crystal  space group  case  theory  remark  result  experimental value
CuCaSi3  I4mm, #107  -  N12  -  density of states within about 0.2 eV of the Fermi level 0.195 states/eV per atom  -
Co4N  Pm-3m  -  LDA  -  density of states within about 0.2 eV of the Fermi level 1.443 states/eV per atom; spin polarisation near the Fermi level -74.17 %; largest spin moment on one atom 1.846 μB  Co4N (Pm-3m): ordered moment = 1.43 μB (film, for Co, 300 K, XMCD)
Nb2S  P4/nmm  +2% uniaxial strain along [110]  r2SCAN+rVV10  -  density of states within about 0.2 eV of the Fermi level 0.622 states/eV per atom; energy relative to the unstrained cell 5.655 meV/atom; uniaxial stress, positive in tension 5.238 GPa  -
InHf2N  P63/mmc, #194  -  mBEEF  -  density of states within about 0.2 eV of the Fermi level 0.347 states/eV per atom  -
Ni2W3Ta  Fmm2, #42  -  BEEF-vdW  -  density of states within about 0.2 eV of the Fermi level 0.920 states/eV per atom  -
Sc2S  P-3m1, #164  +1.2% [1-100] uniaxial strain  PBEsol  -  density of states within about 0.2 eV of the Fermi level 0.963 states/eV per atom; mean Fermi velocity 2.205 10⁵ m/s; energy relative to the unstrained cell 1.063 meV/atom; uniaxial stress, positive in tension 1.241 GPa  -
YScCu2  P4/mmm  -  HSE06  -  density of states within about 0.2 eV of the Fermi level 0.500 states/eV per atom; mean Fermi velocity 5.740 10⁵ m/s; shear modulus (Hill average) 36.06 GPa; Young's modulus (Hill average) 93.52 GPa; elastic constant C11 118.9 GPa; elastic constant C12 50.22 GPa  -
HfPSe  Immm, #71  -  r2SCAN+SOC  -  density of states within about 0.2 eV of the Fermi level 0.154 states/eV per atom  -
CuPd2Sc  P4/mmm, #123  -  HSE06  -  density of states within about 0.2 eV of the Fermi level 0.264 states/eV per atom; mean Fermi velocity 4.099 10⁵ m/s  -
B3AlAsSb3  R3m  on the lattice of B3AlPSb3  HSE06  -  density of states within about 0.2 eV of the Fermi level 0.120 states/eV per atom  -
YBa  P-3m1, #164  -  HSE03+SOC  -  density of states within about 0.2 eV of the Fermi level 1.351 states/eV per atom  -
LiPtGa  P63/mmc  -  MS0  -  density of states within about 0.2 eV of the Fermi level 0.309 states/eV per atom  -
B2 CoSi  -  -  MS-B86bl  -  density of states within about 0.2 eV of the Fermi level 0.549 states/eV per atom; mean Fermi velocity 2.743 10⁵ m/s; spin polarisation near the Fermi level -65.11 %; largest spin moment on one atom 0.916 μB  -
VTaP2  Pmc21  -  LDA  -  density of states within about 0.2 eV of the Fermi level 0.390 states/eV per atom  -
CoMnS2  P-4m2, #115  -  LDA  -  density of states within about 0.2 eV of the Fermi level 0.680 states/eV per atom; mean Fermi velocity 2.218 10⁵ m/s  -
BeAu  P213, #198  -  WC  doubtful: the k-mesh, or the interpolation on it, may be too coarse  density of states within about 0.2 eV of the Fermi level 0.237 states/eV per atom  -